Computed values

Compound	Symmetry	System	Functional	Remark	Result	experimental value
CdZn2S2Se	Imm2, #44	-	Stillinger-Weber (force field)	-	volume 22.3 Å³ per atom	-
C15 CaPd2	Fd-3m, #227	hafnium substitutional on calcium (Hf_{Ca}), x_Hf = 12.5%	PBE	-	density of states within about 0.4 eV of the Fermi level 0.557 states/eV per atom	-
PtAl(110)	P4/mmm, #123	13.7 Å thick film	PBE	-	density of states within about 0.2 eV of the Fermi level 0.333 states/eV per atom	-
WGeSi	-	(100) thin film, approximately 8 Å thick, with V on the outermost Ge sites	PBEsol	-	density of states within about 0.2 eV of the Fermi level 0.691 states/eV per atom; spin polarisation near the Fermi level 21.30 %; largest spin moment on one atom 0.975 μB	-
Mo2SSe2Te	P3m1, #156	vanadium substitutional on molybdenum (next to 3 S and 3 Se), x_V = 8.33%	optB88-vdW	-	calculated gap between filled and empty levels 0.000 eV	-
IrPtSi2	P21/m, #11	-	PBE	-	shortest distance between two atoms 2.407 Å	-
W2MoSi6(100)	C2/m, #12	11.8 Å thick film	PBE	-	density of states within about 0.2 eV of the Fermi level 0.363 states/eV per atom	-
L10 NiPd(110)	-	3.8 Å thick film	r2SCAN	doubtful: it includes the strain energy of another functional's geometry	surface energy 1.90 J/m²	-
Cd5S4Se(100)	Imm2, #44	8.3 Å thick film	PBE	doubtful: it includes the strain energy of another functional's geometry	surface energy 0.40 J/m²	-
zinc-blende beryllium sulfide	F-43m, #216	-	PET-MAD-S 1.6+D3(BJ) (machine-learned potential)	-	volume 14.2 Å³ per atom	-
rhombohedral indium oxide	-	-	PET-OMat-S+D3(BJ) (machine-learned potential)	-	volume 13.0 Å³ per atom	volume 12.61 Å³/atom (diffraction)
CuSnO2	P4mm	sheet, 1 layer	PBE+D3(BJ)	-	work function 5.10 eV	-
MnFePt6	Fm-3m, #225	-	PBEsol	not the ground state	density 18.41 g/cm³; mean distance to the nearest neighbour 2.734 Å; lattice constant a 7.732 Å; mean distance from Pt to its 12 nearest neighbours 2.734 Å	-
Al3GaSb4	P-43m	-	PET-OMat-S (machine-learned potential)	-	volume 30.2 Å³ per atom	-
CdTe (cadmium telluride)	-	(110) surface, 11.5 Å thick film	PBE+D3	-	ionization potential 5.22 eV	ionisation energy 5.8 eV ((110) face)
RbZnH3	Pm-3m, #221	-	WC	-	density of states within about 0.4 eV of the Fermi level 0.067 states/eV per atom	-